wurtzite GaN (space group P63mc) was studied in optB88-vdW, where its elastic constant C33 equals 354.5 GPa, its elastic constant C44 equals 86.95 GPa, its Poisson's ratio (Hill average) equals 0.251, its Vickers hardness (empirical estimate) equals 15.31 GPa, its longitudinal speed of sound in a polycrystal equals 7.226 km/s and its transverse speed of sound in a polycrystal equals 4.165 km/s. Experiment gives it a C33 of 398 GPa (wurtzite, single crystal, bulk), a C44 of 98 GPa (wurtzite, single crystal, 303 K, resonant ultrasound spectroscopy with laser-Doppler interferometry), a Poisson's ratio of 0.183 (298 K), a nanoindentation hardness of 15.5 GPa (wurtzite, 300 K), a longitudinal speed of sound of 7.8 km/s (from the single-crystal elastic constants) and a transverse speed of sound of 4.44 km/s (from the single-crystal elastic constants).